Calculated properties

* HfPt4S4Se6 (C2/m), neutral Se vacancy (site 1 of 3), 30-atom cell: HSE06+D3(BJ) calculated largest E_g near the Fermi energy 0.458 eV, calculated E_gap (HOMO-LUMO) 0.458 eV
* AlB₂P₂As(100) (I-4m2), 3.4 Å thick film: r²SCAN E_vac − E_VBM 5.12 eV
* La₅RuTe₄, slab model of the (001) surface, ~10 Å thick, indexed on the ordered crystal's axes: r²SCAN electron work function 3.28 eV
* Pd3Sn (I4/mmm), neutral H interstitial, 32-atom cell: OFR2 electronic DOS in a window of about ±0.4 eV centered on the Fermi energy 0.385 states/eV per atom
* LaAg2Zn, (11-20) film, about 11 Å thick (on the ordered crystal's own axes), with Au for the outermost Ag: HSE calculated band-gap energy 0.00 eV
* TiCuAl₂(11-20) (R-3m), 7.1 Å thick film: GGA-PBEsol electron work function 3.99 eV
* VB₃(001) (C2/m), 5.5 Å thick film: PBEsol+DMFT max. long-lived d moment (PM state) 0.112 μ_B, largest instantaneous d-shell magnetic moment 1.752 μ_B, quasiparticle mass enhancement 1/Z 1.206
* La2Ru5Si4 (Fmmm), neutral H interstitial, 33-atom cell: r2SCAN+SOC (remark: doubtful: the average over energy may be far from the value at the Fermi level itself, and can even change the other way) electronic DOS in a window of about ±0.4 eV centered on the Fermi energy 0.279 states/eV per atom
* WSi₃C₄(010) (Cm), 4.6 Å thick film: GGA-PBEsol E_vac − E_VBM 4.94 eV
* TaMo3S7Se (P3m1), P substituting for Se, 1 in 4: PET-OMAD-S (machine-learned potential) (remark: doubtful: it includes the strain energy of another functional's geometry) substitution energy E_sub 0.94 eV
* TiCoP(001) (Pnma), 6.8 Å thick film: HISS calculated band-gap energy 0.00 eV
* HfTiMnRh(110) (P4mm), 6.5 Å thick film: r²SCAN (remark: doubtful) surface energy σ 2.04 J/m^2
* Y₃PdCu₂(110) (P4/mmm), 9.7 Å thick film: r²SCAN electronic DOS in a window of about ±0.2 eV centered on the Fermi energy 0.807 states/eV per atom
* HfTaS₂Se₂ (P2/m): rev-vdW-DF2 electronic DOS in a window of about ±0.4 eV centered on the Fermi energy 0.376 states/eV per atom
* La3RhSe2 (I4/mmm), (001) surface, 8.9 Å film: r²SCAN surface energy σ 0.40 J/m^2
* LaPdAuSn2 (P4/nmm), (100) surface, 9.2 Å film: GGA-PBEsol electron work function 4.15 eV
* Mg₂Au₉Zn (P4/mmm), neutral interstitial B atom (Bᵢ), periodic cell with 24 atoms: r²SCAN maximum host-atom displacement 0.132 Å
* MgZrNi₂Bi₂ (Fdd2), substitutional Nb on the Zr site (Nb_{Zr}), substituted fraction x = 1/4: GGA-PBEsol substitution energy E_sub 1.71 eV
* LiFeAl₂O₆(010) (C2/m), 12.6 Å thick film: r2SCAN+rVV10 (remark: not the ground state) EA 5.43 eV
* Sr₂Zr₃O₈ (C2/m): MACE-MPA-0+D3(BJ) (machine-learned potential) polycrystalline shear modulus in the Voigt-Reuss-Hill approximation 36.64 GPa, modulus of elasticity (Hill average) 98.22 GPa, Poisson's ratio (Voigt–Reuss–Hill average) 0.340, longitudinal wave velocity of the polycrystalline aggregate 5.658 km s⁻¹, polycrystalline transverse sound velocity 2.784 km s⁻¹, elastic-constant Debye temperature T_D 372.6 K
* lithium aluminum selenide(110) (I-42d), 10.3 Å thick film: HSEsol calculated band-gap energy 3.57 eV; vs experiment: bulk LiAlSe2 (Pna21): band gap 3.6 eV (powder, optical band gap)
* PtNiPb₂O₆ (R3), substitutional Fe on the Pb site (Fe_{Pb}) (site 2 of 2), substituted fraction x = 1/6: r²SCAN (remark: not the ground state) electronic DOS in a window of about ±0.4 eV centered on the Fermi energy 0.214 states/eV per atom, spin polarisation near the Fermi level -10.72 %, net spin magnetic moment per cell 10.27 μ_B, highest spin moment of any atom 4.003 μ_B
* ZrTiTe₃ (P2₁/m): r2SCAN+D3(BJ)-ATM electronic DOS in a window of about ±0.2 eV centered on the Fermi energy 0.505 states/eV per atom
* CsAgCdTe₂ (I-4m2): PET-OMAD-S (machine-learned potential) polycrystalline shear modulus in the Voigt-Reuss-Hill approximation 9.46 GPa, modulus of elasticity (Hill average) 24.85 GPa, c11 48.44 GPa, c12 10.04 GPa, c13 14.48 GPa, c33 28.94 GPa
* Pd₂Al (I4/mmm): HSE calculated band-gap energy 0.00 eV
* Co₂WSi₂(100) (I4/mmm), 5.3 Å thick film: r2SCAN+rVV10 surface energy σ 2.83 J/m^2
* ZrIrCuAl (F-43m): PET-OMat-S (machine-learned potential) lowest Γ-point phonon frequency excluding acoustic modes (imaginary reported as negative) 91.49 cm^-1
* AgZn₂Ga(11-20) (R3m), 7.3 Å thick film: GGA-PBEsol mean nearest-neighbour distance 2.587 Å, distance between the top and bottom atomic planes of the slab 5.492 Å, shortest nearest-neighbor distance 2.507 Å
* MgHfCuZn (F-43m), (110) surface, 6.7 Å film: GGA-PBEsol calculated band-gap energy 0.00 eV
* ordered PtS₀.₅Te₁.₅, isolated sheet: HSE EA 4.16 eV
* cubic rubidium magnesium chloride, neutral vacancy on the Cl sublattice (V_{Cl}), periodic cell with 40 atoms: DD-RSH-CAM calculated largest E_g near the Fermi energy 4.867 eV, calculated E_gap (HOMO-LUMO) 2.228 eV, net spin magnetic moment per cell 1 μ_B, highest spin moment of any atom 0.062 μ_B
* RuCrO₄(100) (Cmmm), 12.6 Å thick film: r²SCAN (remark: doubtful) net magnetic moment μ 0.35 μB per atom